Formula	Symmetry	lab value	Theory	Remark	Transverse speed of sound in a polycrystal [km/s]	Elastic Debye temperature [K]
Li2S	Pnma	-	PBEsol	-	3.733	512.1
VMnInF6	P-31c	-	PET-OMat-S (machine-learned potential)	-	1.954	249.7
Al2PtRu	Fmm2	-	PET-MAD-S 1.6 (machine-learned potential)	-	3.129	433.5
NiCo6Ru	P4/mmm	-	PBEsol	-	3.692	555.3
Ti2VAu	Ama2	-	PBEsol	-	3.115	416.5
Pb2LiRbS3	Cm	-	r2SCAN	doubtful: it relaxed to a cell whose proportions differ from the given one's by over 8%	1.281	135.7
HfYNO2	I2_12_12_1	-	PBEsol	-	2.778	397.7
RhNb2	Fmmm	-	HSE06	-	2.187	290.5
cubic perovskite PbCsBr3	-	-	PBEsol	-	1.351	131.3
NbS2	Pa-3	NbS2 (P63/mmc): Debye temperature 304 K (powder, calorimetric, relaxation calorimetry)	r²SCAN+D3(BJ)	-	2.861	362.5
InLi3	I4/mmm	-	HSE06	-	2.199	275.9
ScAlO3	P21/m	ScAlO3 (perovskite, Pnma): transverse speed of sound 5.72 km/s (isotropic aggregate)	GAM	-	4.766	686.1